{"formula": "In3Ga3P2As2Sb2", "sg": "Pmn21", "case": "(2,2) superlattice", "xc": "DFT (r2SCAN)", "V/N [Å³/atom]": 27}
{"formula": "TiGaAl2As4", "sg": "P-4m2", "xc": "DFT-PBE", "maximum local spin moment [Bohr magnetons]": 0.784}
{"formula": "CuGaO2", "sg": "P3m1", "xc": "MACE-MPA-0 (machine-learned potential)", "K_0 [GPa]": 39, "experiment": "CuGaO2 (delafossite, R-3m): bulk modulus 202 GPa (powder)"}
{"formula": "ZnSiS3", "sg": "Cc", "xc": "DFT-PBEsol", "a-axis length [Å]": 6.192, "b-axis length [Å]": 11.12, "unit-cell parameter c [Å]": 6.056, "density ρ [g/cc]": 3.099, "mean nearest-neighbor separation [Å]": 2.138, "∠(a, c) of the conventional cell [degrees]": 102.9}